Calculated properties

According to r²SCAN, TiSiC2 (Pmc21) has a volume of 11 Å³ per atom.

According to r²SCAN, SnGe2SeTe2 (Immm) has a volume of 27 Å³ per atom.

At the r²SCAN+D3(BJ) level, Hf3PtSe8 (P1) (-2% biaxial strain in the (001) plane) shows a volume of 24 Å³ per atom.

At the PET-OMat-S (machine-learned potential) level, TaRuCo2 (I4/mmm) (-1.6% biaxial strain in the (001) plane) shows a volume of 13 Å³ per atom.

At the CHGNet 0.3.0 (machine-learned potential) level, Sr4AgCu3 (Pmm2) shows a volume of 30 Å³ per atom.

According to PET-OMAD-S (machine-learned potential), beta-Y2NCl3 has a volume of 22 Å³ per atom. When it is measured, the volume is 21.86 Å³/atom (diffraction).

According to MS2, cubic BaPbO3 (Pm-3m) has a volume of 16 Å³ per atom. Experiment gives BaPbO3 (C2/m) a volume of 15.47 Å³/atom (diffraction).

According to SevenNet-l3i5 (machine-learned potential), CoNi2Ga (P4/mmm) has a volume of 11 Å³ per atom.